We ran DFT-PBEsol on SrMgO2 [P3_121] and found that its cell volume per atom is 15.2 Å^3/atom. When HfS2 [R-3m] is calculated with PET-OMat-S+D3(BJ) (machine-learned potential), the cell volume per atom is 21.8 Å^3/atom. When CdZn2O3 [Cc] is calculated with SevenNet-0 (machine-learned potential), the cell volume per atom is 13.8 Å^3/atom. We ran r2SCAN+D3(BJ) on Sc2ZrN3 [Immm] and found that its cell volume per atom is 11.4 Å^3/atom. When Mn2Fe5Co [I4mm] is calculated with PET-OMat-S (machine-learned potential), the cell volume per atom is 11.2 Å^3/atom. We ran DFT (r2SCAN) on TaWAl6 [Cmmm] and found that its cell volume per atom is 15.2 Å^3/atom. When Fe2Pd2Ni5 [C2/m] is calculated with DFT-PBEsol, the cell volume per atom is 11.6 Å^3/atom. When NiCuSn6 [R-3] is calculated with SevenNet-0 (machine-learned potential), the cell volume per atom is 23.5 Å^3/atom. When Ta2Nb5 [R-3m] is calculated with DFT-PBEsol, the cell volume per atom is 17.6 Å^3/atom. We ran hybrid DFT (HSE06) on RhNbO4 [P2/c] and found that its cell volume per atom is 10.9 Å^3/atom. We ran DFT-PBEsol on BaZn2AlGe [C2] and found that its cell volume per atom is 21.1 Å^3/atom. We ran r2SCAN+D3(BJ)-ATM+SOC on Bi2SSe2 [C2/m] and found that its cell volume per atom is 28.0 Å^3/atom. We ran DFT (r2SCAN) on TlInF3 [C2/m] and found that its cell volume per atom is 18.5 Å^3/atom. We ran hybrid DFT (HSE06) on YLuO3 [R-3] and found that its cell volume per atom is 14.1 Å^3/atom. When CoNi2RuCu3 [Imm2] is calculated with DFT-PBEsol, the cell volume per atom is 11.3 Å^3/atom. When Ba5Ag [P4/mmm] is calculated with DFT (r2SCAN), the cell volume per atom is 54.7 Å^3/atom. When SmAgPb [Cmc2_1] is calculated with DFT-PBEsol, the cell volume per atom is 25.4 Å^3/atom. We ran DFT (r2SCAN) on Cs4CrSe3S [Cm] and found that its cell volume per atom is 40.0 Å^3/atom. When In2B2As3Sb [Cm] is calculated with DFT (r2SCAN), the cell volume per atom is 21.4 Å^3/atom. When Rh3Pt [P6_3/mmc] is calculated with DFT-PBEsol, the cell volume per atom is 13.9 Å^3/atom. We ran SevenNet-l3i5 (machine-learned potential) on BaRhBiO6 [P312] and found that its cell volume per atom is 16.9 Å^3/atom. We ran DFT (r2SCAN) on Ti3VS8 [Immm] and found that its cell volume per atom is 19.2 Å^3/atom. In the lab, KCrS2 (R-3m) shows a volume of 19.99 Å³/atom (diffraction). When KCrS2 [P-3m1] is calculated with hybrid DFT (HSE06), the cell volume per atom is 20.6 Å^3/atom. When Sc8Si4Te3Se [R-3m] is calculated with PET-OMat-S (machine-learned potential), the cell volume per atom is 22.6 Å^3/atom.